DFT results

Calculations on C₁₀H₈N₂S in P1̄, triclinic (at 3 GPa) with r²SCAN+D3(BJ) yield a lattice parameter a of 5.312 Å, a lattice parameter b of 7.557 Å, a c lattice constant of 9.979 Å, a density ρ of 1.717 g/cm^3, an average nearest-neighbor distance ⟨d_NN⟩ of 1.166 Å and a minimum first-shell distance around H of 1.075 Å. Experiment gives C10H8N2S (P-1) a = 5.628, b = 8.359, c = 10.3 Å (120 K, X-ray diffraction, on the paper's own axes).
Calculations on cyclohexasulfur (S) with HSE06+D3 yield a lattice parameter a of 10.92 Å, a c lattice constant of 4.537 Å, a density ρ of 2.044 g/cm^3, an average nearest-neighbor distance ⟨d_NN⟩ of 2.044 Å, a minimum first-shell distance around S of 2.044 Å and a longest S–neighbour distance in the first coordination sphere of 2.044 Å. Experiment gives it a = 10.766, c = 4.225 Å (183 K, diffraction) and a density of 2.14 g/cm³ (epsilon rhombohedral (S6 rings)).
With r²SCAN, we obtain for Sn1 Ta5 in Cmmm, orthorhombic a lattice parameter a of 4.618 Å, a lattice parameter b of 13.74 Å, a c lattice constant of 3.499 Å, a density ρ of 15.31 g/cm^3 and an average nearest-neighbor distance ⟨d_NN⟩ of 2.850 Å.
With r²SCAN, we obtain for Ag1 V3 in Pm3̄m, cubic a lattice parameter a of 3.854 Å, a density ρ of 7.563 g/cm^3, an average nearest-neighbor distance ⟨d_NN⟩ of 2.725 Å, a minimum first-shell distance around V of 2.725 Å and a longest V–neighbour distance in the first coordination sphere of 2.725 Å.
Calculations on CaPS3 in R-3 with r²SCAN+D3(BJ) yield a lattice parameter a of 6.488 Å, a c lattice constant of 19.26 Å, a density ρ of 2.374 g/cm^3 and an average nearest-neighbor distance ⟨d_NN⟩ of 2.186 Å.
Calculations on B2 Fe1 W2 in P4/mbm, tetragonal (+1.5% uniaxial strain along [001]) with GGA-PBEsol yield a lattice parameter a of 5.680 Å, a c lattice constant of 3.204 Å, a density ρ of 14.30 g/cm^3, an average nearest-neighbor distance ⟨d_NN⟩ of 2.117 Å, a minimum first-shell distance around W of 2.308 Å and a longest W–neighbour distance in the first coordination sphere of 2.339 Å. Experiment gives unstrained B2 Fe1 W2 (ordered U3Si2 type, high-temperature form, P4/mbm) a = 5.69, c = 3.162 Å (X-ray powder diffraction).
With GGA-PBEsol, we obtain for Al1 Cu1 Ga1 Li1 Se4 in C2, monoclinic a lattice parameter a of 7.817 Å, a lattice parameter b of 11.57 Å, a c lattice constant of 5.529 Å, a density ρ of 4.535 g/cm^3 and an average nearest-neighbor distance ⟨d_NN⟩ of 2.414 Å.
With GGA-PBEsol, we obtain for Rh4Fe in R-3m (at 12 GPa) a lattice parameter a of 2.621 Å, a c lattice constant of 31.77 Å, a density ρ of 12.32 g/cm^3, an average nearest-neighbor distance ⟨d_NN⟩ of 2.564 Å, a minimum first-shell distance around Rh of 2.526 Å and a longest Rh–neighbour distance in the first coordination sphere of 2.667 Å.
With HSE06, we obtain for Be1 Cl6 Ge1 K1 Na1 in R3, rhombohedral (+1% biaxial strain in the (0001) plane) a lattice parameter a of 6.884 Å, a c lattice constant of 21.63 Å, a density ρ of 2.000 g/cm^3, an average nearest-neighbor distance ⟨d_NN⟩ of 2.317 Å, a minimum first-shell distance around Na of 2.876 Å and a longest Na–neighbour distance in the first coordination sphere of 2.963 Å.
With r²SCAN, we obtain for Al3 Co3 Si1 in R3̄m, rhombohedral a lattice parameter a of 7.823 Å, a c lattice constant of 4.913 Å, a density ρ of 5.468 g/cm^3 and an average nearest-neighbor distance ⟨d_NN⟩ of 2.402 Å.
With GGA-PBEsol, we obtain for LiH in Fm-3m a lattice parameter a of 3.973 Å, a density ρ of 0.842 g/cm^3 and an average nearest-neighbor distance ⟨d_NN⟩ of 1.986 Å. When it is measured, a = 4.083 Å (NaCl type, 298 K, 7Li isotope, x-ray diffraction) and the density is 0.77 g/cm³ (rock salt, X-ray density).
Calculations on Ti3Fe2Pd in P4/mmm (+1% biaxial strain in the (001) plane) with r²SCAN yield a lattice parameter a of 2.920 Å, a c lattice constant of 9.708 Å, a density ρ of 7.255 g/cm^3, an average nearest-neighbor distance ⟨d_NN⟩ of 2.584 Å, a minimum first-shell distance around Pd of 2.790 Å and a longest Pd–neighbour distance in the first coordination sphere of 2.920 Å.
Calculations on C11b Cr₂Al (at 6 GPa) with r²SCAN yield a lattice parameter a of 2.905 Å, a c lattice constant of 8.537 Å, a density ρ of 6.039 g/cm^3, an average nearest-neighbor distance ⟨d_NN⟩ of 2.422 Å, a minimum first-shell distance around Cr of 2.340 Å and a longest Cr–neighbour distance in the first coordination sphere of 2.340 Å. In experiments on Cr2Al (C11b, I4/mmm) at ambient pressure, a = 3.005, c = 8.649 Å. In experiments on Cr2Al (I4/mmm) at ambient pressure, the density is 5.633 g/cm³ (X-ray).
Calculations on Al1 B2 N3 in C2/m, monoclinic with r²SCAN+rVV10 yield a lattice parameter a of 13.72 Å, a lattice parameter b of 2.661 Å, a c lattice constant of 8.119 Å, a density ρ of 2.438 g/cm^3, an average nearest-neighbor distance ⟨d_NN⟩ of 1.487 Å and a lattice angle β of the conventional cell of 123.6 deg.
With r²SCAN, we obtain for As3 Ga1 In5 Sb3 in Pmm2, orthorhombic (-0.75% biaxial strain in the (100) plane) a lattice parameter a of 4.449 Å, a lattice parameter b of 4.404 Å, a c lattice constant of 18.66 Å, a density ρ of 5.603 g/cm^3, an average nearest-neighbor distance ⟨d_NN⟩ of 2.676 Å and a minimum first-shell distance around As of 2.563 Å.
With r²SCAN, we obtain for PdCu2Sn4 in R-3m a lattice parameter a of 4.280 Å, a c lattice constant of 27.05 Å, a density ρ of 8.225 g/cm^3 and an average nearest-neighbor distance ⟨d_NN⟩ of 2.676 Å.
Calculations on kyanite (Al₂SiO₅) with r²SCAN yield a lattice parameter a of 5.568 Å, a lattice parameter b of 7.123 Å, a c lattice constant of 7.851 Å, a density ρ of 3.671 g/cm^3, an average nearest-neighbor distance ⟨d_NN⟩ of 1.717 Å and a minimum first-shell distance around Al of 1.819 Å. In experiments on it, a = 7.126, b = 7.852, c = 5.572 Å (single crystal, single-crystal X-ray diffraction, on the paper's own axes) and the density is 3.67 g/cm³ (kyanite, 293 K).
With r²SCAN, we obtain for Ca2 Cl1 Fe1 O3 in P4/nmm, tetragonal (+2% biaxial strain in the (001) plane) a lattice parameter a of 3.913 Å, a c lattice constant of 13.43 Å, a density ρ of 3.546 g/cm^3, an average nearest-neighbor distance ⟨d_NN⟩ of 2.185 Å, a minimum first-shell distance around O of 1.870 Å and a longest O–neighbour distance in the first coordination sphere of 1.982 Å. Measurements on unstrained Ca2 Cl1 Fe1 O3 (P4/nmm) find a = 3.839, c = 13.673 Å.
With HSE06, we obtain for Ba3SrMg2Si4O14 in Cm (+3% uniaxial strain along [010]) a lattice parameter a of 11.43 Å, a lattice parameter b of 11.96 Å, a c lattice constant of 5.299 Å, a density ρ of 4.056 g/cm^3, an average nearest-neighbor distance ⟨d_NN⟩ of 1.826 Å and a minimum first-shell distance around Ba of 2.643 Å.
Calculations on W1 Y2 in I4/mmm, tetragonal with r²SCAN yield a lattice parameter a of 3.388 Å, a c lattice constant of 13.86 Å, a density ρ of 7.549 g/cm^3, an average nearest-neighbor distance ⟨d_NN⟩ of 3.012 Å, a minimum first-shell distance around Y of 3.012 Å and a longest Y–neighbour distance in the first coordination sphere of 3.012 Å.
With GGA-PBEsol, we obtain for Co5 Ge3 in Cmmm, orthorhombic a lattice parameter a of 6.487 Å, a lattice parameter b of 7.518 Å, a c lattice constant of 3.696 Å, a density ρ of 9.445 g/cm^3, an average nearest-neighbor distance ⟨d_NN⟩ of 2.393 Å and a minimum first-shell distance around Co of 2.308 Å.
Calculations on TaNi2B4 in Immm (at 4.5 GPa) with r²SCAN yield a lattice parameter a of 3.014 Å, a lattice parameter b of 3.163 Å, a c lattice constant of 12.40 Å, a density ρ of 9.598 g/cm^3, an average nearest-neighbor distance ⟨d_NN⟩ of 1.928 Å and a minimum first-shell distance around B of 1.756 Å.
With r²SCAN, we obtain for As4 Ga8 N3 Sb1 in P3m1, trigonal a lattice parameter a of 3.750 Å, a c lattice constant of 24.93 Å, a density ρ of 5.585 g/cm^3 and an average nearest-neighbor distance ⟨d_NN⟩ of 2.190 Å.
With HSE06, we obtain for Al4 As1 Ga3 P6 in R3m, rhombohedral a lattice parameter a of 3.881 Å, a c lattice constant of 66.52 Å, a density ρ of 3.318 g/cm^3, an average nearest-neighbor distance ⟨d_NN⟩ of 2.369 Å, a minimum first-shell distance around As of 2.405 Å and a longest As–neighbour distance in the first coordination sphere of 2.448 Å.
With r²SCAN, we obtain for Ni5 Pd1 Se2 Te6 in R3m, rhombohedral (at 2 GPa) a lattice parameter a of 7.369 Å, a c lattice constant of 18.49 Å, a density ρ of 7.581 g/cm^3, an average nearest-neighbor distance ⟨d_NN⟩ of 2.447 Å, a minimum first-shell distance around Pd of 2.425 Å and a longest Pd–neighbour distance in the first coordination sphere of 2.558 Å.
With r²SCAN, we obtain for PdCo2Ge2 in P4/mbm a lattice parameter a of 6.824 Å, a c lattice constant of 2.720 Å, a density ρ of 9.689 g/cm^3 and an average nearest-neighbor distance ⟨d_NN⟩ of 2.440 Å.
With r²SCAN, we obtain for ordered Sn₀.₃₇₅Ge₀.₃₁₂₅Si₀.₃₁₂₅ in P3m1, trigonal a lattice parameter a of 4.191 Å, a c lattice constant of 27.58 Å, a density ρ of 4.812 g/cm^3 and an average nearest-neighbor distance ⟨d_NN⟩ of 2.527 Å.
Calculations on Mo1 O3 in Cmcm, orthorhombic (-0.8% biaxial strain in the (100) plane) with r²SCAN+rVV10 yield a lattice parameter a of 3.754 Å, a lattice parameter b of 13.85 Å, a c lattice constant of 3.703 Å, a density ρ of 4.967 g/cm^3, an average nearest-neighbor distance ⟨d_NN⟩ of 1.791 Å and a minimum first-shell distance around O of 1.669 Å. Experimentally, unstrained Mo1 O3 (Pnma) has a density of 4.696 g/cm³ (299 K).
With HSE06, we obtain for vacancy-ordered double perovskite Cs₂TeBr₆ a lattice parameter a of 11.21 Å, a density ρ of 4.114 g/cm^3, an average nearest-neighbor distance ⟨d_NN⟩ of 2.984 Å, a minimum first-shell distance around Br of 2.704 Å and a longest Br–neighbour distance in the first coordination sphere of 2.704 Å. Measurements on Cs2TeBr6 (Fm-3m) find a = 10.916 Å (single crystal, 293 K, single-crystal X-ray diffraction).
With r²SCAN, we obtain for Ruddlesden–Popper Sr3V2O7 in I4/mmm a lattice parameter a of 3.851 Å, a c lattice constant of 20.15 Å, a density ρ of 5.300 g/cm^3, an average nearest-neighbor distance ⟨d_NN⟩ of 2.090 Å, a minimum first-shell distance around Sr of 2.502 Å and a longest Sr–neighbour distance in the first coordination sphere of 2.728 Å. In experiments on it, a = 3.839, c = 20.25 Å (tetragonal, polycrystal, powder X-ray diffraction).
Calculations on Al6 Cu1 Ru2 in C2/m, monoclinic (at 10 GPa) with r²SCAN yield a lattice parameter a of 8.808 Å, a lattice parameter b of 3.079 Å, a c lattice constant of 9.219 Å, a density ρ of 6.056 g/cm^3, an average nearest-neighbor distance ⟨d_NN⟩ of 2.528 Å and a minimum first-shell distance around Ru of 2.533 Å.
Calculations on K2VCl3F in Immm (spins ferromagnetic) with r²SCAN yield a lattice parameter a of 4.153 Å, a lattice parameter b of 4.955 Å, a c lattice constant of 15.93 Å, a density ρ of 2.579 g/cm^3 and an average nearest-neighbor distance ⟨d_NN⟩ of 2.555 Å.